DFT results

formula	space group	method	result	experiment
alpha-dicobalt silicide	-	revTPSS	spin moment at the Co site 0.54 Bohr magnetons	-
CsCl-type cobalt aluminide	-	r2SCAN+D3	spin moment at the Co site 0.54 Bohr magnetons	-
Heusler FeCo₂Ge	Fm-3m, #225	r2SCAN0	spin moment at the Co site 1.62 Bohr magnetons; spin moment at the Fe site 3.38 Bohr magnetons	ordered moment 2.56 μB (for Fe, 5 K, powder neutron diffraction)
monoclinic Co₂Na₇O₆	C2/c, #15	vdW-DF2	spin moment at the Co site 2.36 Bohr magnetons; spin moment at the O site 0.26 Bohr magnetons	-